Computed values

Compound	Space group	Case	Functional	Remark	Result	experiment
Ca4AsPO	I4mm, No. 107	-	r2SCAN	-	lowest optical phonon at the zone centre (negative if imaginary) 104.9 cm⁻¹; mean lattice thermal conductivity at 300 K 2.228 W/(m K); lattice thermal conductivity across the c axis at 300 K 2.473 W/(m K); lattice thermal conductivity along the c axis at 300 K 1.738 W/(m K); mean lattice thermal conductivity at 300 K with a single isotope of each element 2.240 W/(m K)	-
Ca2PdZnP2	P-6m2, No. 187	-	PBEsol	-	bulk modulus 68 GPa	-
Pt2Cu3Al3	P-62m, No. 189	-	SevenNet-l3i5 (machine-learned potential)	-	elastic constant C44 35.02 GPa; Poisson's ratio (Hill average) 0.373; longitudinal speed of sound in a polycrystal 4.010 km/s; transverse speed of sound in a polycrystal 1.803 km/s; elastic Debye temperature 248.9 K	-
LaLi2InO4	P-3m1, No. 164	-	HSE06	-	energy of formation -2.2 eV per atom	-
ordered AlAs0.5Sb0.5	P-4m2, No. 115	lattice parameters set to Ga2AsSb values	PBEsol+D3	-	calculated smallest direct gap 0.661 eV	-
In2Al4P3As3	P3m1	+2% biaxial strain in the (0001) plane, other dimensions held	HSE06	-	calculated smallest direct gap 1.588 eV; energy relative to the unstrained cell 10.31 meV/atom; mean in-plane stress, positive in tension 3.382 GPa	-
Cd2Be4S3Se3	P3m1	-	HSE06	-	mean electron mass 0.30 electron masses	-
AuLiCuPSe4	I-4, No. 82	under uniaxial strain of +1% in the [001] direction	PET-MAD-S 1.6 (machine-learned potential)	-	energy relative to the unstrained cell 0.225 meV/atom; uniaxial stress, positive in tension 0.327 GPa	-
Ba3MgC4N8	R-3m	-	GW (G0W0 from r2SCAN)	-	calculated band gap 4.3 eV	-
YScAl2N4	C2/m, No. 12	-	PBEsol	-	lowest optical phonon at the zone centre (negative if imaginary) 188.2 cm⁻¹; mean electronic relative permittivity 8.145; long-wavelength refractive index (mean over directions) 2.854	-
Ca3CuAg2	P4/mmm, No. 123	-	HSE06	-	volume 26 Å³ per atom	-
Mn2FeSi	P4/mmm, No. 123	lattice parameters set to Mn2FeZn values	HSE06	doubtful: it relaxed to a cell whose proportions differ from the given one's by over 8%	lowest optical phonon at the zone centre (negative if imaginary) 143.3 cm⁻¹	-
SrMgCd2Zn2	P-3m1, No. 164	-	HSE06	-	density of states within about 0.2 eV of the Fermi level 0.384 states/eV per atom	-
fluorite-type strontium chloride	-	-	PBEsol	-	calculated band gap 5.2 eV	band gap = 7.5 eV
tantalum diboride	Pmmn, No. 59	-	HSE06	-	volume 10 Å³ per atom	TaB2 (P6/mmm): volume = 8.81 Å³/atom (diffraction)
Ga3AlN3P	R3m, No. 160	-	MACE-MPA-0 (machine-learned potential)	-	energy of formation -0.5 eV per atom	-
LaGaSe2	P21, No. 4	pressure: 4 GPa	PBEsol	-	lattice constant a 3.977 Å; lattice constant b 6.708 Å; lattice constant c 7.063 Å; density 6.734 g/cm³; mean distance to the nearest neighbour 2.694 Å; shortest distance from Ga to its first shell of neighbours 2.479 Å	-
Cs4CuBr3	Cmmm, No. 65	-	PET-MAD-S 1.6+D3(BJ) (machine-learned potential)	-	elastic Debye temperature 109.6 K	-
ordered Hg0.6Zn0.4S	Imm2, No. 44	-	Stillinger-Weber (force field)	-	lowest optical phonon at the zone centre (negative if imaginary) 43.59 cm⁻¹	-
Na2LiWO3F3	R3, No. 146	-	r2SCAN+D3(BJ)	-	static permittivity 7	-
LiScIrP	F-43m, No. 216	-	PBEsol	-	volume 14 Å³ per atom	-
AgCuAsO4	I-4, No. 82	+3% [100]/[001] shear strain	HSE06	-	calculated band gap 2.8 eV	-
GeSi5C2	Pmm2	-	HISS	-	lowest optical phonon at the zone centre (negative if imaginary) 114.6 cm⁻¹	-
CsCl-type PdLi	Pm-3m	-	r2SCAN	-	density of states within about 0.2 eV of the Fermi level 0.299 states/eV per atom; mean Fermi velocity 8.300 10⁵ m/s; Drude plasma energy (mean over directions) 7.166 eV; resistivity times mean free path, ρλ (mean over directions) 10.50 10⁻¹⁶ Ω m²	-